First-principles data

orthorhombic MgZr<sub>8</sub> (Cmcm), (111) facet | r2SCAN | WF 3.50 eV
orthorhombic Nb<sub>2</sub>CuSi<sub>2</sub> (Immm), (011) facet | r2SCAN | WF 4.49 eV
Sc3MgAg4 (R-3m), (0001) surface | r2SCAN | WF 3.85 eV
NaSr2O (Cmme), (021) surface | r2SCAN | WF 2.67 eV
monoclinic Fe<sub>7</sub>Al<sub>3</sub> (C2/m), (100) facet | r2SCAN | WF 4.11 eV
tetragonal Mn<sub>2</sub>Ru<sub>3</sub>Al<sub>6</sub> (I4/mmm), (001) facet | r2SCAN | WF 4.04 eV
Rh3BSb (P-1), (001) surface | r2SCAN | WF 4.26 eV
tetragonal Ti<sub>2</sub>AuAl (P4/mmm), (111) facet | r2SCAN | WF 4.39 eV
tetragonal Y<sub>2</sub>GeO<sub>2</sub> (I4/mmm), (101) facet | r2SCAN | WF 3.11 eV
α-Pt<sub>2</sub>Si, (213) facet | PBEsol | WF 5.19 eV; vs lab value: Pt2Si (I4/mmm): work function 5.17 eV (photoemission in ultrahigh vacuum)
A15 Ta<sub>3</sub>Sb, (111) facet | r2SCAN+rVV10 | WF 4.00 eV
Zr6CN2 (P42/mnm), (001) surface | r2SCAN | WF 3.02 eV
tetragonal BaZnGa<sub>3</sub> (I4mm), (100) facet | r2SCAN | WF 3.47 eV
cubic La<sub>3</sub>MgN (Pm-3m), (210) facet | PBEsol | WF 2.65 eV
MnRuAs (P-62m), (10-11) surface | r2SCAN | WF 4.34 eV
tetragonal ZrPd<sub>2</sub>Si<sub>2</sub> (I4/mmm), (103) facet | r2SCAN | WF 4.42 eV